DFT results

[DFT-HSE06] orthorhombic NaTaO3 (Pnma): theoretical least direct gap = 4.17 eV, density = 7.12 g/cm³, energy above competing phases = -51 meV/atom; vs measured: band gap 4.1 eV (orthorhombic, direct), density 7.119 g/cm³ (perovskite type, X-ray cell volume)
[DFT-HSE06] CsK2RhF6 (F-43m): theoretical least direct gap = 4.69 eV
[DFT-HSE06] Tl2Pd3S4 (Fddd): theoretical least direct gap = 1.47 eV
[DFT-HSE06] Bi4O5Se (C2/m): theoretical least direct gap = 1.39 eV
[DFT-r2SCAN] AgMnF3 (Pnma): theoretical least direct gap = 1.09 eV
[DFT-HSE06] BaAcScHfO6 (R3): theoretical least direct gap = 5.63 eV, density = 8.02 g/cm³
[DFT-HSE06] SnBr2 (C2/m): theoretical least direct gap = 2.75 eV; vs measured: SnBr2 (Pnma): band gap 3.5 eV (single crystal, 300 K, optical absorption)
[DFT-HSE06] CsRbPt (F-43m): theoretical least direct gap = 2.26 eV